First-principles data

compound; symmetry; theory; mean atomic volume [Å3/atom]; lab value
Ag7PdF4; P-3m1; DFT-r2SCAN; 14.6; -
tetragonal K4Na14Ba9O18; #99; r2SCAN+rVV10; 17.2; -
orthorhombic ordered Cs0.5Rb0.5LaThTiO6; #51; DFT-r2SCAN; 15.7; -
tetragonal Ni3B; #82; DFT-r2SCAN; 9.1; Ni3B (Pnma): volume = 9.48 Å³/atom (293 K, diffraction)